{"formula": "Y5Co5Ga", "sg": "Cmcm, No. 63", "xc": "r2SCAN meta-GGA", "V/N [A^3/atom]": 19.8, "experiment": "volume = 19.80 Å³/atom (diffraction)"}
{"formula": "HgPdSeO6", "sg": "P-31c", "xc": "r2SCAN+rVV10", "V/N [A^3/atom]": 11.8}
{"formula": "Al2CTe", "sg": "I-42d, No. 122", "xc": "r2SCAN meta-GGA", "V/N [A^3/atom]": 18.7}
{"formula": "Sc2IrIn8", "sg": "P4/mmm, No. 123", "xc": "r2SCAN meta-GGA", "V/N [A^3/atom]": 22.2}
{"formula": "scheelite-type SrMoO4", "sg": "I41/a, No. 88", "xc": "r2SCAN meta-GGA", "V/N [A^3/atom]": 14.6, "experiment": "volume = 14.64 Å³/atom (298 K, diffraction)"}
{"formula": "double perovskite LiLa2OsO6", "xc": "r2SCAN meta-GGA", "V/N [A^3/atom]": 12.4}
{"formula": "Ti8Nb", "sg": "C2/m, No. 12", "xc": "r2SCAN meta-GGA", "V/N [A^3/atom]": 17.5}
{"formula": "Nd2Th3", "sg": "R-3m", "xc": "r2SCAN meta-GGA", "V/N [A^3/atom]": 33.3}
{"formula": "HfVSi", "sg": "I4/mmm, No. 139", "case": "non-spin-polarized", "xc": "r2SCAN meta-GGA", "V/N [A^3/atom]": 15.9}
{"formula": "V2AlN", "sg": "P63/mmc, No. 194", "xc": "r2SCAN meta-GGA", "V/N [A^3/atom]": 11.7}
{"formula": "V3O5", "sg": "P-1, No. 2", "xc": "r2SCAN+U", "V/N [A^3/atom]": 10.3, "experiment": "V3O5 (C2/c): volume = 10.17 Å³/atom (diffraction)"}
{"formula": "Mn3Pt7", "sg": "Cmmm, No. 65", "xc": "r2SCAN meta-GGA", "V/N [A^3/atom]": 14.9}